## 2H-barium nickel trioxide [P63/mmc]
r2SCAN+U results
shear modulus G: 30 GPa
modulus of elasticity in tension: 81 GPa

## rhombohedral BiScTe3 [R3m]
HSE results
calculated VBM–CBM gap: 1.29 eV

## tetragonal tungsten hemiboride (W2B) [I4/mcm], (211) surface
r²SCAN results
WF: 4.80 eV

## B5H9 [I4mm]
HSE results
calculated VBM–CBM gap: 6.91 eV

## HfFeGe [P-62m]
r²SCAN results
V/N: 15.6 A^3/atom

## cubic Ti3Os [Fm-3m]
r²SCAN results
bulk modulus B: 179 GPa

## tetragonal Fe2Pt [I4/mmm]
r²SCAN results
bulk modulus B: 195 GPa

## Ta4MoFe [P4/mmm]
r²SCAN results
remark: the magnetic order is undecided
largest local moment: 1.64 Bohr magnetons
μ_0M_s: 0.00 T
Fermi-level spin polarization magnitude: 0.00 %

## triclinic Fe7(AsO4)6 [P-1]
r2SCAN+U results
formation energy per atom: -1.56 eV/atom

## Cu2TeS [P-4m2]
r²SCAN results
magnetic moment: 0.00 Bohr magnetons per atom

## orthorhombic Er3ZrN4 [Cmmm]
r²SCAN results
theoretical density: 10.09 g/cm³
formation energy with respect to competing phases: 2 meV atom⁻¹
DOS at E_F: 0.14 per eV per atom

## trigonal MgZnSeS [P3m1]
HSE results
calculated smallest direct gap: 3.13 eV

## BaGa2Te4 [P4/nbm]
r2SCAN+rVV10 results
shear modulus G: 15 GPa
modulus of elasticity in tension: 38 GPa

## monoclinic Cu2Al2Se3S [C2]
r²SCAN results
formation energy per atom: -0.80 eV/atom

## orthorhombic Ti5ON4 [Immm], double counting: fixed, bands: pbesol, kelvin: 600
PBEsol+DMFT at 600 K with no U on the anions and a fixed double counting results
spectral weight on magnetic ions normalised to the total at the poorer edge of the DMFT energy gap, assigned 0 if there is no gap or a broad band sets it: 0.00 %

## triclinic SrWN3 [P1]
AFQMC on cohesion (with the RPA's size correction) results
E_coh (AFQMC): 5.71 eV/atom
relative correlation contribution to the cohesive energy: 56 %

## rhombohedral MgNi3H6 [R-3m]
r²SCAN results
shear modulus G: 38 GPa
modulus of elasticity in tension: 104 GPa

## trigonal NaAgGa2O4 [P-3m1]
HSE results
calculated VBM–CBM gap: 2.84 eV

## CaMn2F6 [P42/mnm]
r2SCAN+U results
V/N: 14.0 A^3/atom

## Er4AgAl12 [Im-3m]
r²SCAN results
remark: 4f moments left out
magnetic moment: 0.00 Bohr magnetons per atom

## orthorhombic Y3GaO6 [Cmc21]
HSE results
calculated VBM–CBM gap: 5.45 eV
lab value: band gap = 5.49 eV (powder, UV-visible absorption)

## (011)-oriented orthorhombic CaTi2SnO6 surface [Pmc21]
r²SCAN results
surface formation energy: 0.82 J m-2

## (110)-oriented monoclinic Cd2Ge2Sb3N surface [C2]
GGA-PBEsol results
remark: perhaps lowered by a distortion
surface formation energy: 0.46 J m-2

## cubic IrGe2 [Fm-3m]
r²SCAN results
theoretical density: 10.82 g/cm³
formation energy with respect to competing phases: 49 meV atom⁻¹
cohesive energy per atom: 5.16 eV/atom
DOS at E_F: 0.38 per eV per atom

## monoclinic Mn3Ga4Ge2 [C2]
r²SCAN results
magnetic moment: 0.00 Bohr magnetons per atom

## cubic Fe2Cd [Fd-3m]
r²SCAN results
V/N: 14.8 A^3/atom

## perovskite TbRhO3
r²SCAN results
clamped-ion permittivity ε_∞ computed with the r2SCAN functional: 8.45

## monoclinic Bi2(SO3)2(SO4) [C2/c]
HSE results
V/N: 14.5 A^3/atom

## tetragonal BaCu2V2O8 [I-42d]
r2SCAN+U results
theoretical density: 4.92 g/cm³
formation energy with respect to competing phases: -4 meV atom⁻¹

## orthorhombic cesium ruthenate(VI) (Cs2RuO4) [Pnma], (001) surface
r²SCAN results
surface formation energy: 0.20 J m-2

## orthorhombic K2Cu(CO3)2 [Fdd2]
r²SCAN results
magnetic moment: 0.09 Bohr magnetons per atom

## monoclinic Ba6Au3In [P21/m]
r²SCAN results
theoretical density: 5.87 g/cm³
formation energy with respect to competing phases: 39 meV atom⁻¹
cohesive energy per atom: 3.07 eV/atom
DOS at E_F: 0.75 per eV per atom